Ca3STe2 (space group P63/mmc), (10-10) surface, 11.0 Å film / PBEsol+D3(BJ) (remark: doubtful: the cells may differ in a second way, such as a distortion that only some of them made, so their differences needn't come from the stated change) / EA 3.6 eV
PdNi, (11-20) film, about 8 Å thick / HSE06 / computed bandgap energy 0.0 eV
ordered Sr0.2Ca0.8S (space group C2/m), (100) surface plane, 5.8 Å film / HSE06 / EA 3.0 eV
Y3IrPtAgIn3 (space group P3), neutral antisite Ag on the In sublattice (Ag_In), 27-atom cell, from the pure elements / r2SCAN+SOC (remark: doubtful: it includes the strain energy of another functional's geometry) / defect formation enthalpy ΔHf 0.8 eV
Ga2AlAsSe3 (space group Cm), (010) surface plane, 7.7 Å film / MGGAC (remark: doubtful: the cells may differ in a second way, such as a distortion that only some of them made, so their differences needn't come from the stated change) / EA 4.1 eV
Mn2Fe3Ni3 (space group P4mm) / r2SCAN+rVV10 / electronic DOS in a window of about ±0.4 eV centered on the Fermi energy 0.625 states/eV per atom / spin polarisation near the Fermi level -48.56 % / largest local magnetic moment (spin contribution) 3.641 μB
Fe4PdNi5 (space group Pmmm), neutral Ni vacancy (V_Ni) (site 2 of 3), 40-atom cell, from the pure elements / PET-OMat-S (machine-learned potential) / defect formation enthalpy ΔHf 1.9 eV
ordered Mg0.5Zn0.5O (space group P-4m2) / r2SCAN / computed smallest direct gap 2.244 eV; vs measured: Mg0.5Zn0.5O (alloy, P63mc): band gap 4.5 eV (film)
ZrVAg (space group P4/nmm) / PET-OMat-S (machine-learned potential) / isotropic shear modulus μ (Hill approximation) 26.11 GPa / isotropic Young's modulus in the Voigt–Reuss–Hill (VRH) scheme 72.04 GPa / elastic stiffness constant C11 145.7 GPa / elastic stiffness constant C12 67.14 GPa / elastic stiffness constant C13 87.76 GPa / elastic stiffness constant C33 121.9 GPa
MnTeMoO6, neutral Mn vacancy in a sheet, 36-atom cell / r2SCAN+rVV10 (remark: doubtful) / ionization energy 6.4 eV
Pt2Si (space group I4/mmm) / r2SCAN+SOC (remark: doubtful) / electronic DOS in a window of about ±0.4 eV centered on the Fermi energy 0.276 states/eV per atom
TaPt5, (110) slab, about 14 Å thick ({311} on the underlying cubic axes), with Rh for the outermost Pt / PBEsol / average distance from each atom to its closest neighbor 2.661 Å / geometric thickness (center to center of the outermost atoms) 12.65 Å / separation between a replacement atom and the closest atom in the rest of the thin film 2.504 Å
Pd2InSb (space group P-6m2), In-site Mg (Mg_In), 1 in 8 / r2SCAN+SOC / electronic DOS in a window of about ±0.4 eV centered on the Fermi energy 0.456 states/eV per atom
PdFeCl4 (space group I-4) / SCAN / largest local magnetic moment (spin contribution) 3.671 μB
CaRuO3 (space group Pnma), (001) surface, 5.3 Å film / MACE-MPA-0 (machine-learned potential) / surface energy 1.1 J m⁻²
InSe2 (space group C2/m), isolated sheet, 3 layers / r2SCAN+D3(BJ) / ionization energy 5.8 eV
CdSn3Se4 (space group P4/mmm), Bi substituting for Sn (site 2 of 2), 1 in 12 / HSEsol / electronic DOS in a window of about ±0.4 eV centered on the Fermi energy 0.159 states/eV per atom
TiCrIrZn (space group F-43m) / vdW-DF-cx+SOC / computed bandgap energy 0.0 eV
La6ZnIn (space group I4/mmm), (100) surface plane, 10.6 Å film / HSE06 (remark: doubtful: it includes the strain energy of another functional's geometry) / surface energy 0.7 J m⁻²
cadmium iodide (CdI2) (space group R-3m), isolated sheet, 2 layers / rVV10 / energy of cleavage 0.3 J m⁻²
L12 Pt3Sn (space group Pm-3m), (111) surface plane, 4.6 Å film / HSE06 / electronic DOS in a window of about ±0.2 eV centered on the Fermi energy 0.871 states/eV per atom
β-TaNO, Ta-site Mg (Mg_Ta), 1 in 8 / LDA / total spin magnetic moment of the cell 0.997 μB / largest local magnetic moment (spin contribution) 0.358 μB
Pt7Ag4 (space group C2/m) / PET-OMAD-S (machine-learned potential) / isotropic shear modulus μ (Hill approximation) 58.71 GPa / isotropic Young's modulus in the Voigt–Reuss–Hill (VRH) scheme 160.0 GPa / Voigt-Reuss-Hill Poisson ratio ν_VRH 0.363 / longitudinal acoustic velocity (polycrystalline average) 3.942 km/s / transverse wave speed cT in a polycrystalline solid 1.830 km/s / ΘD (elastic) 246.2 K
CdZn3Se4 (space group R3m) / mTASK / computed largest Eg near the Fermi energy 2.499 eV / computed occupied-unoccupied gap 2.499 eV; vs measured: CdZn3Se4 (alloy, F-43m): band gap 2.46 eV (film, 15 K, photoluminescence)
Cs2AlH3F2 (space group Amm2) / HSE06 / computed bandgap energy 4.0 eV
SrCa3Pt (space group Pm-3m) / r2SCAN / cell parameter a 5.714 Å
Mn6Fe6CoNi2 (space group Cm) / PBEsol (remark: doubtful) / electronic DOS in a window of about ±0.4 eV centered on the Fermi energy 1.395 states/eV per atom / spin polarisation near the Fermi level -3.52 % / largest local magnetic moment (spin contribution) 1.118 μB / energy of mixing ΔE_mix (reference states: Mn2Fe2Ni and Mn2Fe2Co, both in space group R3m) 0.111 meV per atom
Lu2BiO2 (space group I4/mmm), (101) surface plane, 10.9 Å film / r2SCAN / average distance from each atom to its closest neighbor 2.351 Å / film thickness t from the outermost nuclear positions 9.645 Å / shortest interatomic contact 2.056 Å
dizirconium carbide (Zr2C) (space group P-3m1), Zr-site Ti (Ti_Zr), 5.56% Ti / r2SCAN / cell parameter a 3.316 Å / c-axis length 5.433 Å / mean dopant–neighbour distance over the 3 closest atoms 2.171 Å / relative variation of the volume per atom -1.283 %
Sr2PbSnO6 (space group P21/c), neutral antisite Pb on the Sn sublattice (Pb_Sn), 40-atom cell / PBE0 / computed largest Eg near the Fermi energy 2.695 eV / computed occupied-unoccupied gap 2.695 eV
geikielite (MgTiO3) (space group R-3) / Hartree-Fock / mean atomic volume 10 Å³/atom; vs measured: volume 10.25 Å³/atom (diffraction)
Hf2ZrIrAu2Al3 (space group Amm2), Zr-site Nb (Nb_Zr), 1 in 4 / PET-OMat-S (machine-learned potential) / substitutional energy 1.2 eV